compound; symmetry; system; experiment; method; remark; result
hexagonal Ti4SeS; P-6m2; -; -; PET-MAD-S 1.6 (machine-learned potential); -; "stiffness matrix element C44 82.90 GPa; Voigt-Reuss-Hill Poisson ratio ν_VRH 0.254; polycrystalline longitudinal sound velocity 6.588 km s⁻¹; aggregate shear-wave velocity VS 3.781 km s⁻¹; Debye temperature from elastic constants 488.9 K"
TaNb2Au6; R-3m; at 8 GPa; -; DFT-PBEsol; without LO-TO splitting; highest Γ-point phonon frequency 208 cm-1
hexagonal HfNb2; P-62m; -; -; GAM; -; cell volume per atom 20 Å3/atom
tetragonal Zr2NbC2N; I4/mmm; -; -; MACE-MPA-0 (machine-learned potential); -; formation energy -1.0 eV atom⁻¹
orthorhombic Cd2Mg2S3Se; Pmm2; -; -; HISS+SOC; -; cell volume per atom 25 Å3/atom
trigonal ZrTaSnS6; P3m1; -; -; r²SCAN+D3(BJ); without LO-TO splitting; highest Γ-point phonon frequency 377 cm-1
orthorhombic TaV2Si6; C222; -; -; DFT-r2SCAN; -; "density 6.306 g/cm^3; mean nearest-neighbour distance 2.488 Å; lattice parameter a 4.652 Å; b-axis length 7.982 Å; c-axis length 6.401 Å; mean bond length between the V site and its 10 nearest neighbours 2.606 Å"
SrRuO4F; C2/m; on the lattice of CaRuO4F; -; DFT-r2SCAN; without LO-TO splitting; highest Γ-point phonon frequency 948 cm-1
orthorhombic LiInS2; Pmn21; -; LiInS2 (Pna21): thermal conductivity 0.076 W/(cm K); PET-OMAD-S (machine-learned potential); -; "minimum optical phonon frequency ω_min at the Γ point (imaginary modes negative) 56.93 cm-1; lattice thermal conductivity at 300 K, averaged over x, y and z 5.343 W/m·K; lattice thermal conductivity (κxx + κyy + κzz)/3 at 300 K with one isotope per element 5.372 W/m·K"
PdCaF6; R-3; -; -; GW (G0W0 from r²SCAN); -; theoretical minimum direct band gap 6.124 eV
monoclinic Sr2Ca2Mg2AsP3; Cm; strained +0.75% in shear between [001] and [010]; -; DFT-PBEsol; without LO-TO splitting; highest Γ-point phonon frequency 345 cm-1
hexagonal Mg2NiAl3; P63/mmc; -; -; DFT-r2SCAN; -; "ρph(300 K) in the ab plane 9.950 uOhm cm; phonon-limited resistivity along the c axis at 300 K 13.10 uOhm cm; λ 0.295; electron mean free path at 300 K 14.45 nm"
Y2SiAlC; P4/mmm; -; -; PET-OMat-S (machine-learned potential); -; "G_VRH 53.28 GPa; VRH Young's modulus 134.3 GPa; stiffness matrix element C11 183.8 GPa; stiffness matrix element C12 36.31 GPa; stiffness matrix element C13 52.94 GPa; stiffness matrix element C33 189.2 GPa"
rhombohedral Ti2PtNiGe2; R3m; -; -; SevenNet-l3i5 (machine-learned potential); -; formation energy -0.8 eV atom⁻¹
rhombohedral Sn3Si11; R3m; -; -; DFT-PBEsol; without LO-TO splitting; highest Γ-point phonon frequency 475 cm-1
CuTiP2; P4/nmm; on the lattice of CuZrP2; -; DFT-HSE06; -; theoretical electronic band gap 0.0 eV
rhombohedral BaCrF6; R-3m; biaxial ε∥ = -1%, (0001) plane; -; r²SCAN+SOC; -; magnetic moment 0.2 μB/atom
beta-V2O5; P21/m; -; "a = 7.102, b = 3.567, c = 6.274 Å (powder X-ray diffraction, on the paper's own axes); V2O5 (Pmmn): density 3.357 g/cm³"; r²SCAN+D3(BJ); -; "lattice parameter a 6.267 Å; b-axis length 3.535 Å; c-axis length 7.088 Å; density 3.847 g/cm^3; mean nearest-neighbour distance 1.688 Å; angle between the a and c axes of the conventional cell 90.38 °"
orthorhombic Rb2PbO3; Cmc21; -; -; DFT-PBEsol; -; "minimum optical phonon frequency ω_min at the Γ point (imaginary modes negative) 64.36 cm-1; lattice thermal conductivity at 300 K, averaged over x, y and z 1.162 W/m·K; lattice thermal conductivity (κxx + κyy + κzz)/3 at 300 K with one isotope per element 1.164 W/m·K"
cubic PdCu4As; F-43m; -; -; WC; -; theoretical electronic band gap 0.0 eV
tetragonal Hf4ZnCu; P4/mmm; -; -; DFT-PBEsol; -; formation energy -0.2 eV atom⁻¹
rhombohedral Na2CuSnCl6; R3; -; -; DFT-HSE06; without LO-TO splitting; highest Γ-point phonon frequency 222 cm-1
rhombohedral Mo2Ru4AgAl; R-3m; -; -; DFT-PBEsol; -; resistivity ρ at 300 K 57 uOhm cm
trigonal CV2; P-3m1; +2.4% strain along the [11-20] axis, no transverse cell relaxation; -; DFT-HSE06; without LO-TO splitting; highest Γ-point phonon frequency 705 cm-1